- Fe2NiPtB4 [Pm], -3% biaxial strain in the (001) plane: SevenNet-l3i5 (machine-learned potential) energy difference ΔE with respect to the unstrained lattice 18.52 meV/atom, average in-plane stress (tensile positive) -5.324 GPa
- In4N3Sb [Pmm2], keeping the In4N3As lattice: r²SCAN avg. NN distance rNN 2.230 Å, mean distance between the antimony site and the 4 closest atoms 2.706 Å
- NaBiF2Br2 [P4mm]: SevenNet-l3i5 (machine-learned potential) V/N 20 Å³/atom
- GeSc2S2Te2 [I-4m2]: GGA-PBE CBM effective mass 0.46 m0
- ordered In0.4Ga0.4Al0.2As [R3m], uniaxial [11-20] strain of +0.5%: GGA-PBEsol V/N 25 Å³/atom
- KCaWNbO6 [F-43m], under 5 GPa: GGA-PBE calculated bandgap 0.0 eV
- Cd2HgSeTe2 [I-4m2]: PBEsol+D3 elastic stiffness constant C44 18.13 GPa, VRH Poisson's ratio 0.386, speed of sound (longitudinal, polycrystalline) 3.213 km s⁻¹, transverse acoustic velocity vT in polycrystalline form 1.387 km s⁻¹, θD from elastic constants 147.1 K
- CuAgCr2Ti2S8 [Imm2], uniaxial [100] strain of +3%: r²SCAN length of lattice vector a 7.301 Å, unit-cell parameter b 7.168 Å, lattice parameter c 9.926 Å, theoretical density 4.013 g/cm3, avg. NN distance rNN 2.364 Å, minimum distance from Ag to its nearest neighbors 2.422 Å
- BaSnP2O8 [C2/m], uniaxial [001] strain of +1.6%: SevenNet-0+D3(BJ) (machine-learned potential) energy difference ΔE with respect to the unstrained lattice 1.110 meV/atom, stress along the uniaxial loading direction (positive for tension) 1.533 GPa
- rhombohedral KNbO3 [R3m], +1.6% biaxial strain in the (0001) plane: r²SCAN CBM effective mass 0.97 m0
- ordered CuIn0.5Ga0.5S2 [I-4]: GGA-PBEsol theoretical density 4.681 g/cm3, avg. NN distance rNN 2.303 Å, length of lattice vector a 5.378 Å, lattice parameter c 10.79 Å, mean distance between the sulfur site and the 4 closest atoms 2.334 Å
- B2NP [P-6m2]: rev-vdW-DF2 bulk modulus 91 GPa
- tetragonal CsAuCl3 perovskite [I4/mmm], +1.6% uniaxial strain along [001]: GGA-PBE V/N 33 Å³/atom; vs observed: unstrained CsAuCl3 (I4/mmm): volume = 30.49 Å³/atom (diffraction)
- aluminum orthoborate (AlBO3) [R-3c], keeping the GaBO3 lattice: PET-OMat-S (machine-learned potential) modulus of rigidity (Hill average) 93.77 GPa, E_VRH 226.9 GPa, elastic stiffness constant C11 338.2 GPa, elastic stiffness constant C12 104.6 GPa, elastic stiffness constant C13 27.81 GPa, elastic stiffness constant C33 223.3 GPa
- CoNi2 [P-3m1], +2.25% shear deformation between [1-100] and [0001]: GGA-PBEsol density of states within about 0.2 eV of the Fermi energy 1.185 states/eV per atom, average Fermi velocity 3.076 10⁵ m/s, spin polarization ratio near the Fermi energy -73.66 %, largest local spin magnetic moment μ_spin 1.666 μ_B, energy difference ΔE with respect to the unstrained lattice 1.543 meV/atom, τ_shear 2.104 GPa
- AlBN2 [R3m], +1% biaxial strain in the (0001) plane: r²SCAN (remark: without LO-TO splitting) maximum zone-center phonon frequency (no LO-TO splitting) 1023 cm^-1